crystal  space group  method  remark  result  observed
TaNbP2  Pc  MACE-MPA-0 (machine-learned potential)  -  GH 122.1 GPa; VRH Young's modulus 307.8 GPa; highest Γ-point phonon frequency of the simulation cell 308.6 cm-1; ΔH_mix relative to NbP (I41md) and TaP (I41md) 1.056 meV atom⁻¹; ν_VRH 0.260; polycrystalline longitudinal sound velocity 6.473 km s⁻¹  -
Hg3Mg3SeS5  P31m, trigonal  MACE-MPA-0 (machine-learned potential)  -  GH 14.86 GPa; VRH Young's modulus 40.57 GPa; highest Γ-point phonon frequency of the simulation cell 294.1 cm-1; ΔH_mix relative to HgMgS2 (P3m1) and HgMgSe2 (P3m1) -4.217 meV atom⁻¹  -
Cd2Zn2SeTe3  R3m, rhombohedral  SevenNet-l3i5 (machine-learned potential)  -  GH 15.43 GPa; VRH Young's modulus 41.10 GPa; elastic tensor component C11 65.66 GPa; elastic tensor component C12 29.91 GPa; elastic tensor component C13 25.64 GPa; elastic tensor component C33 72.48 GPa  -
SnSi3  Fmm2, orthorhombic  PBE  -  GH 36.82 GPa; VRH Young's modulus 92.54 GPa; ν_VRH 0.257; HV (empirical estimate) 5.560 GPa; polycrystalline longitudinal sound velocity 5.814 km s⁻¹; polycrystalline transverse sound velocity 3.326 km s⁻¹  -
Nb2AsP  Imm2, orthorhombic  PET-OMat-S (machine-learned potential)  -  GH 95.29 GPa; VRH Young's modulus 241.2 GPa  -
Si9Ge3N16  P1, triclinic  GFN1-xTB (tight binding)  -  GH 82.16 GPa; VRH Young's modulus 211.6 GPa; ν_VRH 0.288  -
Lu2GeSiO7  Cm, monoclinic  MACE-MPA-0 (machine-learned potential)  -  GH 61.27 GPa; VRH Young's modulus 161.5 GPa; highest Γ-point phonon frequency of the simulation cell 993.7 cm-1; ν_VRH 0.318; polycrystalline longitudinal sound velocity 5.976 km s⁻¹; polycrystalline transverse sound velocity 3.088 km s⁻¹  -
Cs3Mg3BrCl8  Cm, monoclinic  SevenNet-0 (machine-learned potential)  -  GH 8.79 GPa; VRH Young's modulus 22.86 GPa; highest Γ-point phonon frequency of the simulation cell 296.3 cm-1; ΔH_mix relative to CsMgCl3 (R-3m) and CsMgBr3 (R-3m) 0.426 meV atom⁻¹; ν_VRH 0.301; polycrystalline longitudinal sound velocity 3.127 km s⁻¹  -
AlGa5As4Sb2  P1, triclinic  PET-OMat-S (machine-learned potential)  -  GH 35.01 GPa; VRH Young's modulus 86.50 GPa; highest Γ-point phonon frequency of the simulation cell 331.3 cm-1; ΔH_mix relative to Al3As2Sb (Imm2) and Ga3As2Sb (Imm2) -1.414 meV atom⁻¹; ν_VRH 0.235; HV (empirical estimate) 5.286 GPa  -
YSc2InN4  I-4m2, tetragonal  PET-OMAD-S (machine-learned potential)  -  GH 117.8 GPa; VRH Young's modulus 290.1 GPa; elastic tensor component C11 325.7 GPa; elastic tensor component C12 101.0 GPa; elastic tensor component C13 109.1 GPa; elastic tensor component C33 330.4 GPa  -
MgGeTiSnO6  R3  PBE  -  GH 56.09 GPa; VRH Young's modulus 142.2 GPa; elastic tensor component C11 231.9 GPa; elastic tensor component C12 99.74 GPa; elastic tensor component C13 44.38 GPa; elastic tensor component C33 133.8 GPa  -
Al2InGa3N6  P31m  PET-MAD-S 1.6 (machine-learned potential)  -  GH 106.4 GPa; VRH Young's modulus 268.2 GPa; elastic tensor component C11 342.8 GPa; elastic tensor component C12 124.7 GPa; elastic tensor component C13 96.55 GPa; elastic tensor component C33 355.2 GPa  -
In5Al3P2Sb6  Pm, monoclinic  PBEsol  doubtful  GH 24.63 GPa; VRH Young's modulus 63.37 GPa; ν_VRH 0.286; HV (empirical estimate) 3.720 GPa; polycrystalline longitudinal sound velocity 4.045 km s⁻¹; polycrystalline transverse sound velocity 2.214 km s⁻¹  -
In4Sb2AsP  P-42m, tetragonal  PET-OMat-S (machine-learned potential)  -  GH 21.94 GPa; VRH Young's modulus 56.19 GPa; highest Γ-point phonon frequency of the simulation cell 261.5 cm-1; ΔH_mix relative to In4Sb3As (P-43m) and In4AsP3 (P-43m) 22.95 meV atom⁻¹; ν_VRH 0.280; HV (empirical estimate) 3.313 GPa  -
TiBiRu2O6  R3, rhombohedral  MACE-MPA-0 (machine-learned potential)  -  GH 22.19 GPa; VRH Young's modulus 64.01 GPa; highest Γ-point phonon frequency of the simulation cell 555.9 cm-1; ν_VRH 0.443; polycrystalline longitudinal sound velocity 5.260 km s⁻¹; polycrystalline transverse sound velocity 1.689 km s⁻¹  -
gallium antimonide (GaSb)  -  PBE+D3(BJ)  doubtful  GH 17.99 GPa; VRH Young's modulus 47.61 GPa; elastic tensor component C11 68.63 GPa; elastic tensor component C12 33.16 GPa; elastic tensor component C44 18.16 GPa; polycrystalline transverse sound velocity 1.806 km s⁻¹  shear modulus 35.4 GPa (zincblende, isotropic polycrystal average), Young's modulus 88 GPa (zincblende, isotropic polycrystal average), C11 88.5 GPa (cubic, 298 K), C12 40.23 GPa (single crystal, 300 K), C44 43.3 GPa (zincblende, single crystal), transverse speed of sound 2.52 km/s
Si4SnGe3  Fmm2, orthorhombic  PBE  -  GH 48.94 GPa; VRH Young's modulus 118.6 GPa; ΔH_mix relative to SiGe (Pmma) and SiSn (Pmma) 8.050 meV atom⁻¹  -
ferroelectric lithium niobate  R3c, rhombohedral  MACE-MPA-0 (machine-learned potential)  -  GH 43.03 GPa; VRH Young's modulus 112.0 GPa; elastic tensor component C11 170.8 GPa; elastic tensor component C12 58.46 GPa; elastic tensor component C13 50.80 GPa; elastic tensor component C33 186.7 GPa  shear modulus 68 GPa, Young's modulus 170 GPa, C11 200 GPa (single crystal, constant electric field), C12 55 GPa (single crystal, 298 K), C13 74.9 GPa (single crystal, congruent composition), C33 245 GPa (trigonal, single crystal, 298 K)
zinc-blende SiGe  F-43m  PBE  -  GH 55.41 GPa; VRH Young's modulus 133.3 GPa; ν_VRH 0.203; polycrystalline longitudinal sound velocity 6.270 km s⁻¹; polycrystalline transverse sound velocity 3.827 km s⁻¹; ΘD (elastic) 448.4 K  -
Al6GaBAs8  P3m1, trigonal  PBEsol  -  GH 39.24 GPa; VRH Young's modulus 100.2 GPa; elastic tensor component C11 128.0 GPa; elastic tensor component C12 51.88 GPa; elastic tensor component C13 37.63 GPa; elastic tensor component C33 167.0 GPa  -
Hf4C3N  Pm-3m, cubic  LDA  -  GH 213.6 GPa; VRH Young's modulus 510.5 GPa; ΔH_mix relative to HfN (Fm-3m) and HfC (Fm-3m) -47.67 meV atom⁻¹; ν_VRH 0.195; polycrystalline longitudinal sound velocity 6.473 km s⁻¹; polycrystalline transverse sound velocity 3.983 km s⁻¹  -
PtPdGeSi  Pmc21  SevenNet-l3i5 (machine-learned potential)  -  GH 30.99 GPa; VRH Young's modulus 86.56 GPa  -
tungsten diphosphide (WP2)  P-6m2, hexagonal  r2SCAN  -  GH 87.81 GPa; VRH Young's modulus 222.7 GPa; ν_VRH 0.268; polycrystalline longitudinal sound velocity 5.804 km s⁻¹; polycrystalline transverse sound velocity 3.266 km s⁻¹; ΘD (elastic) 424.7 K  WP2 (orthorhombic Cmc2_1, Cmc21): Debye temperature 564 K (single crystal, calorimetric, heat capacity)
In2Ga2As3Sb  Pm  PBEsol  doubtful  GH 28.26 GPa; VRH Young's modulus 72.52 GPa; ν_VRH 0.283; HV (empirical estimate) 4.268 GPa; polycrystalline longitudinal sound velocity 4.101 km s⁻¹; polycrystalline transverse sound velocity 2.256 km s⁻¹  -
Hf5NbC6  C2/m, monoclinic  PET-MAD-S 1.6 (machine-learned potential)  -  GH 173.8 GPa; VRH Young's modulus 417.3 GPa; ν_VRH 0.201; polycrystalline longitudinal sound velocity 6.227 km s⁻¹; polycrystalline transverse sound velocity 3.811 km s⁻¹; ΘD (elastic) 543.7 K  -
CuAlAsI  I2_12_12_1, orthorhombic  PBE  -  GH 20.55 GPa; VRH Young's modulus 52.12 GPa  -
antifluorite magnesium germanide  Fm-3m, cubic  PET-OMat-S (machine-learned potential)  -  GH 37.05 GPa; VRH Young's modulus 89.47 GPa; elastic tensor component C11 103.9 GPa; elastic tensor component C12 24.51 GPa; elastic tensor component C44 35.39 GPa; ν_VRH 0.207  shear modulus 46.8 GPa (Voigt average from measured stiffnesses), C11 117.9 GPa, C12 23 GPa (single crystal, 298 K, adiabatic), C44 46.5 GPa (sound velocities)
ScInO3  R32, rhombohedral  MACE-MPA-0+D3(BJ) (machine-learned potential)  -  GH 69.87 GPa; VRH Young's modulus 183.9 GPa; elastic tensor component C11 278.0 GPa; elastic tensor component C12 140.1 GPa; elastic tensor component C13 111.2 GPa; elastic tensor component C33 229.7 GPa  -
Cs5RbO2Br2  I4/mmm, tetragonal  MACE-MPA-0 (machine-learned potential)  -  GH 10.17 GPa; VRH Young's modulus 25.82 GPa; highest Γ-point phonon frequency of the simulation cell 253.6 cm-1; ν_VRH 0.269; polycrystalline longitudinal sound velocity 2.835 km s⁻¹; polycrystalline transverse sound velocity 1.593 km s⁻¹  -
InSc2AlO6  R3, rhombohedral  SevenNet-0 (machine-learned potential)  -  GH 73.03 GPa; VRH Young's modulus 192.1 GPa; elastic tensor component C11 295.8 GPa; elastic tensor component C12 148.5 GPa; elastic tensor component C13 111.0 GPa; elastic tensor component C33 240.9 GPa  -
InAlO3  Cm, monoclinic  MACE-MPA-0 (machine-learned potential)  -  GH 39.03 GPa; VRH Young's modulus 102.1 GPa; highest Γ-point phonon frequency of the simulation cell 690.5 cm-1; ν_VRH 0.308; polycrystalline longitudinal sound velocity 5.133 km s⁻¹; polycrystalline transverse sound velocity 2.702 km s⁻¹  -
Ni2Cu3  C2/m, monoclinic  EAM (force field)  -  GH 61.28 GPa; VRH Young's modulus 162.3 GPa; ν_VRH 0.325; polycrystalline longitudinal sound velocity 5.181 km s⁻¹; polycrystalline transverse sound velocity 2.640 km s⁻¹; ΘD (elastic) 388.7 K  -